DFT results

With DFT-HSE06, we obtain for SrAuF5 in #2 an elastic Debye temperature of 184.0 K.
Calculations on LaNiCu2 in #166 with HSE12s+SOC yield a calculated band gap of 0.00 eV.
With DFT-r2SCAN, we obtain for Zn2Cu3Ge in R-3m (on the lattice of Mg2Cu3Ge) a resistivity times mean free path, ρλ (along c) of 11.41 10⁻¹⁶ Ω m².
Calculations on cubic InN ((001) plane strained biaxially by +0.8%) with AM05 yield a volume of 16.0 Å³ per atom. Experimentally, unstrained InN (P63mc) has a volume of 15.39 Å³/atom (diffraction).
With DFT-HSE06, we obtain for TaGa2Al in #119 a bulk modulus of 145 GPa.
With B3PW91, we obtain for BC8 Si (under 3 GPa pressure) a volume of 17.7 Å³ per atom. As measured, Si (Ia-3) at ambient pressure has a volume of 18.26 Å³/atom (diffraction).
With DFT-PBEsol, we obtain for ScPtPdIn in #216 a density of states within about 0.2 eV of the Fermi level of 0.472 states/eV per atom, a mean Fermi velocity of 6.665 10⁵ m/s, a shear modulus (Hill average) of 37.87 GPa, a Young's modulus (Hill average) of 104.8 GPa and a Poisson's ratio (Hill average) of 0.384.
Calculations on SnGeSTe in #8 with SevenNet-0 (machine-learned potential) (remark: doubtful: it relaxed to a cell whose proportions differ from the given one's by over 8%) yield a volume of 28.8 Å³ per atom.
With DFT-PBEsol, we obtain for Ag2GeMoN4 in I-4 (remark: doubtful: the gap is so narrow that the bands may be inverted) a hole mass (harmonic mean over directions) of 1.048 m_e.
Calculations on wolframite-type ScNbO4 in #13 with PET-OMAD-S (machine-learned potential) yield a bulk modulus of 166 GPa.
With DFT-HSE06, we obtain for RbLiHgSe2 in #119 a calculated band gap of 1.60 eV.
With DFT (LDA), we obtain for MgPtPd2 in #123 ((001) plane strained biaxially by +1%) a density of states within about 0.2 eV of the Fermi level of 0.973 states/eV per atom, a mean Fermi velocity of 3.785 10⁵ m/s, an energy relative to the unstrained cell of 1.243 meV/atom and a mean in-plane stress, positive in tension of 1.294 GPa.
With DFT-r2SCAN, we obtain for CaAlNO in #26 an electron effective mass of 0.38 electron masses.
With DFT-PBEsol, we obtain for B-Ta2O5 ((001) biaxial strain, ε∥ = -1.5%, ε⊥ = 0) an energy relative to the unstrained cell of 6.000 meV/atom and a mean in-plane stress, positive in tension of -5.499 GPa.
With r2SCAN+SOC, we obtain for In3GaN3Sb in #6 a formation energy of 0.12 eV per atom.
With SevenNet-0 (machine-learned potential), we obtain for K2PtS2 in Cmc21 a volume of 25.4 Å³ per atom. Experiment gives K2PtS2 (Immm) a volume of 23.82 Å³/atom (diffraction).
With PBEsol+DMFT, we obtain for Ni2NbPO7 in Cm (remark: not the ground state) a calculated band gap of 3.79 eV.
With PET-MAD-S 1.6 (machine-learned potential), we obtain for Y2ZnSi2 in #71 a volume of 20.2 Å³ per atom.
With PET-OMAD-S (machine-learned potential), we obtain for La6Cu3Ni in #38 (+1% uniaxial strain parallel to [010]) (remark: without LO-TO splitting) a highest zone-center phonon of 131 cm⁻¹.
With B3PW91, we obtain for Tl2CdZnF6 in P4/mmm (at 4 GPa) (remark: doubtful: the step to a band edge, which was taken from another method's bands, may not hold here) a calculated band gap of 5.27 eV.
With MS1, we obtain for GaB3As3Sb in #156 a formation energy of 0.11 eV per atom.
With DFT-r2SCAN, we obtain for Zn3Al in #44 a lowest optical phonon at the zone centre (negative if imaginary) of 64.50 cm⁻¹.
Calculations on CsLiZnTe2 in #119 with WC yield a formation energy of -0.87 eV per atom.
With HSE12s, we obtain for BaMgB2O5 in #5 ((100) biaxial strain, ε∥ = +1%, ε⊥ = 0) (remark: without LO-TO splitting) a highest zone-center phonon of 1419 cm⁻¹.